First-principles data

## LaTaN<sub>2</sub>O [Fmm2, No. 42]
HSEsol results
calculated widest band gap in the vicinity of the Fermi level: 1.771 eV
calculated ε(lowest unoccupied) − ε(highest occupied): 1.771 eV
experimental value: LaTaN2O (C2/m): band gap = 1.99 eV (powder, diffuse reflectance)

## Ba2LaRuO6 [R-3], scandium-on-barium substitution, 1 out of 6
HSE06 results
remark: not the ground state; doubtful
calculated widest band gap in the vicinity of the Fermi level: 0.907 eV

## HfGeO4 [I41/a], Ru substituting for Hf, 12.5% Ru
DSH results
calculated widest band gap in the vicinity of the Fermi level: 4.060 eV
calculated ε(lowest unoccupied) − ε(highest occupied): 4.060 eV
net spin magnetic moment per cell: 2 μ_B

## Cd<sub>2</sub>Zn<sub>3</sub>Te<sub>5</sub> [Cm, No. 8]
PBEsol results
calculated widest band gap in the vicinity of the Fermi level: 0.908 eV
calculated ε(lowest unoccupied) − ε(highest occupied): 0.908 eV
experimental value: Cd0.4Zn0.6Te (alloy, zinc blende, F-43m): optical gap = 1.7 eV (film, direct; thermally evaporated, annealed at 400 C in Ar, UV-VIS-NIR spectroscopy)

## In5P4As [I-4], neutral As-on-P antisite, 30-atom cell
r2SCAN results
calculated widest band gap in the vicinity of the Fermi level: 0.812 eV
calculated ε(lowest unoccupied) − ε(highest occupied): 0.812 eV

## Sn<sub>2</sub>SSe [R3m, No. 160], Ga<sub>Sn</sub> center (next to 3 S), 1 of 14 replaced
MS1 results
calculated widest band gap in the vicinity of the Fermi level: 0.247 eV
calculated ε(lowest unoccupied) − ε(highest occupied): 0.000 eV

## K2LiGaAs2 [Cmce], Pb substituting for Ga, 1 in 4
r²SCANh results
remark: doubtful
calculated widest band gap in the vicinity of the Fermi level: 0.458 eV
calculated ε(lowest unoccupied) − ε(highest occupied): 0.458 eV

## BaSe<sub>2</sub>O<sub>5</sub> (barium diselenite) [C2/c, No. 15], neutral V<sub>O</sub> center (site 3 of 3), calculated in a cell of 32 atoms
PBE0 results
calculated widest band gap in the vicinity of the Fermi level: 3.972 eV
calculated ε(lowest unoccupied) − ε(highest occupied): 3.972 eV

## KSrRhH<sub>6</sub> [F-43m, No. 216]
HSE06 results
calculated widest band gap in the vicinity of the Fermi level: 4.378 eV
calculated ε(lowest unoccupied) − ε(highest occupied): 4.378 eV

## Cs2AgIrCl6 [Fm-3m], neutral interstitial copper atom, 30-atom supercell
vdW-DF results
calculated widest band gap in the vicinity of the Fermi level: 0.609 eV
calculated ε(lowest unoccupied) − ε(highest occupied): 0.000 eV

## Ba2GeAs2 [P21/c]
HSE06 results
calculated widest band gap in the vicinity of the Fermi level: 0.912 eV
calculated ε(lowest unoccupied) − ε(highest occupied): 0.912 eV

## InGa3P2As2 [P-4m2], neutral H interstitial, 32-atom cell
r²SCAN+SOC results
calculated widest band gap in the vicinity of the Fermi level: 0.831 eV
calculated ε(lowest unoccupied) − ε(highest occupied): 0.000 eV

## In3GaTeSe3 [R3m]
HSE06+D3(BJ) results
calculated widest band gap in the vicinity of the Fermi level: 0.789 eV
calculated ε(lowest unoccupied) − ε(highest occupied): 0.789 eV

## SnSb<sub>2</sub>Te<sub>4</sub> [R-3m, No. 166], Tl<sub>Sn</sub> center, 1 of 4 replaced
HSE06 results
calculated widest band gap in the vicinity of the Fermi level: 0.381 eV
calculated ε(lowest unoccupied) − ε(highest occupied): 0.000 eV

## HgZn<sub>2</sub>SeTe<sub>2</sub> [P1, No. 1]
PBEsol0 results
calculated widest band gap in the vicinity of the Fermi level: 1.240 eV
calculated ε(lowest unoccupied) − ε(highest occupied): 1.240 eV

## La3CuSnS7 [P63], Zn substituting for Cu, 1 in 4
HSE06 results
calculated widest band gap in the vicinity of the Fermi level: 2.213 eV
calculated ε(lowest unoccupied) − ε(highest occupied): 0.000 eV

## Hg<sub>6</sub>Zn<sub>3</sub>TeS<sub>5</sub>Se<sub>3</sub> [P1, No. 1], near configuration
HSE06 results
calculated widest band gap in the vicinity of the Fermi level: 0.702 eV
calculated ε(lowest unoccupied) − ε(highest occupied): 0.702 eV

## Mg<sub>3</sub>BN<sub>3</sub> (magnesium boron nitride) [P6<sub>3</sub>/m, No. 176], neutral B<sub>N</sub> center, calculated in a cell of 28 atoms
r2SCAN results
calculated widest band gap in the vicinity of the Fermi level: 0.791 eV
calculated ε(lowest unoccupied) − ε(highest occupied): 0.791 eV

## SrY<sub>2</sub>Te<sub>4</sub> [Cmcm, No. 63]
HSE06 results
calculated widest band gap in the vicinity of the Fermi level: 1.173 eV
calculated ε(lowest unoccupied) − ε(highest occupied): 1.173 eV

## Ga4P3As [I-42m], Ge substituting for As, 1 in 4
HSE06 results
calculated widest band gap in the vicinity of the Fermi level: 1.740 eV
calculated ε(lowest unoccupied) − ε(highest occupied): 0.000 eV
experimental value: GaP0.75As0.25 (alloy, F-43m): band gap = 2.12 eV (300 K, indirect, single-crystal epitaxial film, optical measurement)

## AgAlGeS4 [I-4], neutral Al vacancy, 35-atom cell
r2SCAN results
calculated widest band gap in the vicinity of the Fermi level: 2.478 eV
calculated ε(lowest unoccupied) − ε(highest occupied): 0.000 eV

## Rb4PbBr6 [R-3c], neutral Rb vacancy (6-fold site), 44-atom cell
HSE06 results
remark: doubtful: the k-mesh, or the interpolation on it, may be too coarse
calculated widest band gap in the vicinity of the Fermi level: 4.473 eV

## BaSr2S3 [P-3m1], neutral Ba-on-Sr antisite, 24-atom cell
GW (G₀W₀@r²SCAN) results
calculated widest band gap in the vicinity of the Fermi level: 3.865 eV
calculated ε(lowest unoccupied) − ε(highest occupied): 3.865 eV

## InGaWO<sub>6</sub> [P-42<sub>1</sub>m, No. 113], Zn<sub>Ga</sub> center, 1 of 4 replaced
DD-r²SCANH results
remark: doubtful: the moment doesn't fit the electron count, so bands are partly filled on this k-mesh
calculated widest band gap in the vicinity of the Fermi level: 2.856 eV
calculated ε(lowest unoccupied) − ε(highest occupied): 0.000 eV
net spin magnetic moment per cell: 0.750 μ_B
maximum spin magnetic moment on a single atom: 0.092 μ_B

## Ga3AlP2As2 [Cmm2]
DD-RSH-CAM results
calculated widest band gap in the vicinity of the Fermi level: 1.929 eV
calculated ε(lowest unoccupied) − ε(highest occupied): 1.929 eV

## BaTiO<sub>3</sub> (barium titanate) [C222<sub>1</sub>, No. 20], Ca<sub>Ba</sub> center (site 1 of 2), 1 of 6 replaced
r²SCAN+D3(BJ)-ATM results
calculated widest band gap in the vicinity of the Fermi level: 2.615 eV
calculated ε(lowest unoccupied) − ε(highest occupied): 2.615 eV
experimental value: undoped BaTiO3 (perovskite, P4mm): band gap = 3.3 eV (approximate)

## FeC6N6H8O2 [C2/m]
HSE06 results
remark: doubtful
calculated widest band gap in the vicinity of the Fermi level: 3.252 eV

## PbO (lead(II) oxide) [P2<sub>1</sub>2<sub>1</sub>2<sub>1</sub>, No. 19]
DD-RSH-CAM results
calculated widest band gap in the vicinity of the Fermi level: 3.101 eV
calculated ε(lowest unoccupied) − ε(highest occupied): 3.101 eV
experimental value: PbO (tetragonal, P4/nmm): band gap = 1.9 eV (indirect)

## In<sub>7</sub>AlP<sub>2</sub>As<sub>6</sub> [Pmm2, No. 25], Sb<sub>P</sub> center (next to 4 In), 1 of 4 replaced
HSE06 results
calculated widest band gap in the vicinity of the Fermi level: 0.683 eV
calculated ε(lowest unoccupied) − ε(highest occupied): 0.683 eV

## MgTa<sub>2</sub>O<sub>6</sub> (magnesium tantalate) [P4<sub>2</sub>/mnm, No. 136], Sb<sub>Ta</sub> center, 1 of 8 replaced
LDA results
calculated widest band gap in the vicinity of the Fermi level: 2.727 eV
calculated ε(lowest unoccupied) − ε(highest occupied): 2.727 eV
experimental value: MgTa2O6 (P42/mnm): optical gap = 4.28 eV (at an unstated temperature, from the absorption edge in transmission, on a single crystal)

## SrY<sub>2</sub>O<sub>4</sub> (strontium yttrium oxide) [Cmcm, No. 63]
HSE12s results
calculated widest band gap in the vicinity of the Fermi level: 4.964 eV
calculated ε(lowest unoccupied) − ε(highest occupied): 4.964 eV
experimental value: SrY2O4 (Pnma): band gap = 6.1 eV (vacuum-ultraviolet reflectance)

## In<sub>3</sub>GaAl<sub>3</sub>As<sub>7</sub> [Imm2, No. 44], neutral V<sub>Al</sub> center (site 3 of 3), calculated in a cell of 28 atoms
HSE06 results
calculated widest band gap in the vicinity of the Fermi level: 0.697 eV
calculated ε(lowest unoccupied) − ε(highest occupied): 0.000 eV